Q: What does HSE06+D3(BJ) give for C5H5NO3S [P2_1/c] (P = 2 GPa)?
A: The mean atomic volume is 8.9 A^3/atom.
In the lab, C5H5NO3S (P21/c) at ambient pressure shows a volume of 10.26 Å³/atom (298 K, diffraction).